DFT results

1. double perovskite barium magnesium tungstate: r2SCAN mean atomic volume 13.3 Å^3/atom [expt.: volume 13.32 Å³/atom (diffraction)]